Simulation summary

In the lab, Ge(SO4)2 (phase not stated) shows a density of 3.92 g/cm³. We ran r²SCAN+D4 on trigonal Ge(SO$_4$)$_2$ [P-3, #147] and found that its theoretical density is 3.44 g/cm^3 and its formation energy ΔE$_{cp}$ relative to the most competing phases is -77 meV/atom.

We ran DFT (r2SCAN) on interstitial H in HoRhIrSi2 [P4/nmm] (remark: 4f moments left out) and found that its binding energy (BE) of one additional H atom is -0.55 eV, its volume change on inserting one H atom is 1.8 Å^3 and its change in total cell magnetisation on addition of one hydrogen atom is 0.00 μB.

We ran r²SCAN+rVV10 on tetragonal Ta$_2$NbBi [I4/mmm, #139] and found that its mean atomic volume is 22.0 Å3/atom.

When ZnTe:P,S ([P] = 10^18.8 cm⁻³, [S] = 10^17.5 cm⁻³) grown at 1000 °C with anion share 0.1 is calculated with VASP (PBEsol with hybrid band edges), the log10 hole carrier concentration (cm-3) is 18.78, the log10 of the compensating charge concentration in cm⁻³ is 17.45 and the supersaturation of the dopant is -0.346 eV.

When Zn knocked out of GaN at +0.5% strain is calculated with PBEsol with the dimer method, the activation energy for return is 0.621 eV.

When M'-YTaO4 [P2/c] is calculated with DFT (r2SCAN), the stabilization energy due to electron self-trapping is 0.49 eV, the electron polaron level depth (E$_{CBM}$ − ε$_{pol}$) is 1.39 eV and the energy level below the CBM of an electron self-trapped on Ta is 1.39 eV.

We ran DFT (PBE) on AlB2-type CaB$_2$ (11-21) and found that its work function Φ is 2.25 eV.

We ran r²SCAN+rVV10 on orthorhombic Tl$_2$PdSe$_2$ [Cmmm, #65] and found that its calculated VBM–CBM gap is 0.00 eV.

We ran DFT (PBE) on orthorhombic Pt$_3$In$_8$ [Cmmm, #65] and found that its theoretical density is 9.66 g/cm^3, its formation energy ΔE$_{cp}$ relative to the most competing phases is 32 meV/atom, its cohesive energy per atom is 3.55 eV atom⁻¹ and its DOS at E$_F$ is 0.44 per eV per atom.

When orthorhombic BaThIr [Cmcm, #63] is calculated with r²SCAN+rVV10, the mean atomic volume is 34.3 Å3/atom.

We ran DFT (PBE) on the dimerized Si surface functionalized as HO–Si–Si–NH$_2$ and found that its strain and steric energy penalty is 0.06 eV per dimer and its ionization energy E$_I$ is 3.94 eV.

We ran DFT (r2SCAN) on rhombohedral Ba$_2$CuO$_2$Br [R-3m, #166] and found that its optical dielectric constant calculated with r2SCAN is 3.61.

We ran DFT (r2SCAN) on the (100) surface of rock-salt SnAs [Fm-3m] and found that its surface energy is 0.38 J m⁻².

When Si:B ([B] = 10^19.23 cm⁻³) grown at 1200 °C is calculated with VASP (PBEsol with hybrid band edges), the log10 hole carrier concentration (cm-3) is 19.23, the thermal ionisation energy of the acceptor is 0.0274 eV, the decimal logarithm of the solubility in atoms per cubic centimetre is 19.95 and the supersaturation of the dopant is -0.347 eV.

We ran DFT (r2SCAN) on trigonal Ca$_2$H$_2$Te [P-3m1, #164] and found that its enthalpy of formation is -1.07 eV atom⁻¹.

When trigonal Tl$_2$TiF$_6$ [P-3m1, #164] is calculated with DFT (r2SCAN), the self-trapping energy for holes is 1.25 eV, the energy of the self-trapped hole level above the valence band maximum is 2.96 eV and the hole polaron migration barrier is 0.48 eV.

We ran DFT (r2SCAN) on cubic PdCuZn$_2$ [Fm-3m, #225] and found that its enthalpy of formation is -0.33 eV atom⁻¹.

In experiments on Cu3SbS4 (I-42m), the volume is 19.49 Å³/atom (diffraction). When famatinite (Cu$_3$SbS$_4$) is calculated with r²SCAN+rVV10, the mean atomic volume is 19.1 Å3/atom.

When the Au$_3$Cu overlayer on Pt-covered Au(111) held at 200 °C is calculated with our DFT code (PBE), the d-band center relative to the Fermi level is -2.92 eV, the minimum energy change for swapping with a second-layer atom is -0.05 eV, the ν_C–O (on-top CO) is 2068 1/cm and the desorption temperature is 286 K.

We ran our DFT code (PBEsol) on Si: the Si(001) surface with 1 B and 1 C added, structure d35f0c and found that its total energy change from the initial state is -0.50 eV.

When monoclinic Ag$_2$SiSe$_3$ [C2/m, #12] is calculated with r²SCAN+rVV10, the mean atomic volume is 24.1 Å3/atom.

We ran DFT (r2SCAN) on tetragonal Nb$_4$CuSiSb$_2$ [I4/mcm, #140] and found that its theoretical density is 8.45 g/cm^3, its formation energy ΔE$_{cp}$ relative to the most competing phases is 75 meV/atom, its cohesive energy per atom is 5.31 eV atom⁻¹ and its DOS at E$_F$ is 0.61 per eV per atom.

We ran PBEsol rigid separation on ZrN on 2.3 nm HfO2 and 0.7 nm SiO2, cap plane with 1 Ti and 1 Zr, oxygen plane with 3 vacant, contact plane with 4 vacant, second plane with 3 O and found that its interfacial work of separation is 6.10 J m⁻².

When phosphorus-doped CuGaSe$_2$ with a dopant concentration of 10^16 cm⁻³, grown at 950 °C with anion and copper shares of 0.5 and 1 respectively is calculated with our DFT code (r²SCAN) (remark: in holes, at the solubility limit), the doping limit in cm⁻³ (log10) is 20.73.

When orthorhombic Dy$_2$Ni$_2$Sn [Immm, #71] is calculated with DFT (r2SCAN), the enthalpy of formation is -0.61 eV atom⁻¹.

We ran DFT (r2SCAN) on tetragonal K$_3$VO$_4$·2H$_2$O [I-42d, #122] and found that its mean atomic volume is 13.5 Å3/atom.

We ran DFT (r2SCAN) on ThOsGe2 [Immm] and found that its theoretical density is 11.71 g/cm^3, its formation energy ΔE$_{cp}$ relative to the most competing phases is 14 meV/atom, its cohesive energy per atom is 6.02 eV atom⁻¹ and its DOS at E$_F$ is 0.44 per eV per atom.

When the (001) surface of ThOSe [P4/nmm] is calculated with r²SCAN+rVV10, the ionisation potential from a semi-local functional is 6.21 eV and the electron affinity at the semilocal level is 5.04 eV.

We ran DFT (r2SCAN) on tetragonal Li$_2$RaBaH$_6$ [P4/mmm, #123] and found that its theoretical density is 4.76 g/cm^3, its formation energy ΔE$_{cp}$ relative to the most competing phases is 2 meV/atom and its cohesive energy per atom is 2.66 eV atom⁻¹.

When a crystal of AlP with germanium doping of 10^16.4 per cm³, thermally annealed at 350 °C following 550 °C growth at anion share 0 under hydrogen at 10^−3.5 bar is calculated with our DFT code (r²SCAN), the log10 hole carrier concentration (cm-3) is 11.98, the log10 of the compensating charge concentration in cm⁻³ is 14.31, the decimal logarithm of the solubility in atoms per cubic centimetre is 16.25 and the supersaturation of the dopant is 0.0368 eV.

In the lab, ZnCo2O4 (Fd-3m) shows a band gap of 1.3 eV (film, x-ray photoemission and absorption with optical spectroscopy). When ZnCo2O4 [Fd-3m] is calculated with hybrid DFT (HSE06), the calculated smallest valence-to-conduction band separation at the same k-point is 4.04 eV.

When orthorhombic CaThGe$_3$ (100) [Pmma, #51] (terminated at a different atomic plane) is calculated with DFT (r2SCAN), the surface energy is 0.90 J m⁻².